Simulation summary

Q: What does PBE give for zinc-blende Si₀.₅Ge₀.₅ (F4̄3m, No. 216)?
A: The average volume per atom is 21.9 Å3/atom.

Task: estimate the PBE+D3(BJ) result for monoclinic SbBr₃ (C2/m, No. 12).
Answer: average volume per atom 33.8 Å3/atom
In the lab, SbBr3 (P212121) shows a volume of 34.39 Å³/atom (diffraction).

Task: estimate the PBEsol result for orthorhombic ordered Ta₀.₅Nb₀.₅P (Pmm2, No. 25).
Answer: average volume per atom 15.6 Å3/atom

Q: What does SCAN give for tetragonal Zn₄Te₂SeS (P4̄2m, No. 111)?
A: The average volume per atom is 24.3 Å3/atom.

Q: What does GFN1-xTB (tight binding) give for hexagonal ordered W₀.₅Mo₀.₅S₂ (P6̄m2, No. 187) (remark: doubtful: it relaxed to a cell whose proportions differ from the given one's by over 8%)?
A: The average volume per atom is 17.3 Å3/atom.

Task: estimate the r2SCAN result for rhombohedral La₂YH₆F₃ (R3̄m, No. 166).
Answer: average volume per atom 16.3 Å3/atom

Q: What does PBE give for gallite (CuGaS₂)?
A: The average volume per atom is 19.5 Å3/atom.
When it is measured, the volume is 18.75 Å³/atom (diffraction).

Task: estimate the MACE-MPA-0 (machine-learned potential) result for tetragonal CoAgCu (I4mm, No. 107).
Answer: average volume per atom 13.7 Å3/atom

Q: What does r2SCAN give for CsCl-type RbBr?
A: The average volume per atom is 35.2 Å3/atom.
In the lab, RbBr (Fm-3m) shows a volume of 40.65 Å³/atom (diffraction).

Q: What does LDA give for tetragonal CoNiAl₂ (P4/mmm, No. 123)?
A: The average volume per atom is 11.1 Å3/atom.

Task: estimate the MACE-MPA-0+D3(BJ) (machine-learned potential) result for HfZrS2Se2 (Cm).
Answer: average volume per atom 23.0 Å3/atom

Q: What does PBEsol give for monoclinic GaAl₃SbAs₃ (Pm, No. 6)?
A: The average volume per atom is 24.3 Å3/atom.

Q: What does SevenNet-0 (machine-learned potential) give for cubic MgZnSc₄N₄F₄ (F4̄3m, No. 216)?
A: The average volume per atom is 13.5 Å3/atom.

Q: What does r2SCAN+rVV10 give for tetragonal Pb₃Si₂C (I4̄m2, No. 119)?
A: The average volume per atom is 25.7 Å3/atom.

Task: estimate the PBEsol result for rhombohedral InGaNAs (R3m, No. 160).
Answer: average volume per atom 18.7 Å3/atom

Task: estimate the PBEsol result for C40 TaSi₂ (P6₂22, No. 180).
Answer: average volume per atom 14.3 Å3/atom
Experimentally, it has a volume of 14.47 Å³/atom (diffraction).